First-principles data

When RuAl2 (space group Fddd) is calculated with GGA-PBEsol (remark: without LO-TO splitting), the highest zone-center phonon frequency is 470 cm-1.
Experimentally, CdO (rocksalt, Fm-3m) has a highest zone-centre phonon of 262 cm⁻¹ (infrared measurements). We ran GGA-PBEsol on CdO (space group #176) (remark: without LO-TO splitting) and found that its highest zone-center phonon frequency is 538 cm-1.
We ran MACE-MPA-0 (machine-learned potential) on BaSrScAsO6 (space group F-43m) (remark: without LO-TO splitting) and found that its highest zone-center phonon frequency is 694 cm-1.
When F4Nb (space group #139) (-1% uniaxial strain along [100]) is calculated with rVV10 (remark: without LO-TO splitting), the highest zone-center phonon frequency is 589 cm-1.
We ran MACE-MPA-0 (machine-learned potential) on K3SeTaTe3 (space group #160) (+0.8% uniaxial strain along [1-100]) (remark: without LO-TO splitting) and found that its highest zone-center phonon frequency is 271 cm-1.
We ran MACE-MPA-0 (machine-learned potential) on AuCd-type IrMo (remark: without LO-TO splitting) and found that its highest zone-center phonon frequency is 193 cm-1.
We ran GGA-PBEsol on Ca2P2SSr2 (space group #139) (remark: without LO-TO splitting) and found that its highest zone-center phonon frequency is 468 cm-1.
We ran r²SCAN on MgLaAg2Cu2 (space group P-3m1) (on the lattice of MgLaAg2Zn2) (remark: without LO-TO splitting) and found that its highest zone-center phonon frequency is 197 cm-1.